First-principles data

r2SCAN predicts that antiperovskite InSc3N (space group Pm-3m) has a V/N of 17.7 Å³ per atom. In the lab, InSc3N (Pm-3m) shows a volume of 17.60 Å³/atom (diffraction). PBEsol predicts that MoAl2 (space group P6/mmm) has a V/N of 14.9 Å³ per atom.